compound  symmetry  theory  volume [Å³ per atom]  experimental value
triclinic CaLa2O2RhS4  P-1, no. 2  r2SCAN meta-GGA  19.8  -
cubic Pd3V  Pm-3m, no. 221  r2SCAN+rVV10  14.4  Pd3V (I4/mmm): volume = 14.34 Å³/atom (diffraction)
tetragonal TiY8  I4/mmm, no. 139  PET-MAD-S 1.6 (machine-learned potential)  31.2  -
SrAl2Ge2O8  P-3  HSE06 hybrid DFT  14.7  -
In4Ga3BSb8  P3m1  DFT-LDA  29.4  -
tetragonal MoPdV  P4/nmm, no. 129  r2SCAN meta-GGA  14.6  -
tetragonal Pb4SSe4Sn  I4/m, no. 87  DFT (PBEsol)  27.5  -
Pu4Sb3P  Pm-3m  r2SCAN meta-GGA  29.4  -
tetragonal NiTa8  I4/mmm, no. 139  DFT (PBEsol)  16.9  -
triclinic Al4GaInP6  P1, no. 1  DFT (PBEsol)  21.1  -
orthorhombic GdPd2Si  Pnma, no. 62  DFT (PBEsol)  17.3  -
orthorhombic O4PtSn  Cmmm, no. 65  BEEF-vdW  12.1  -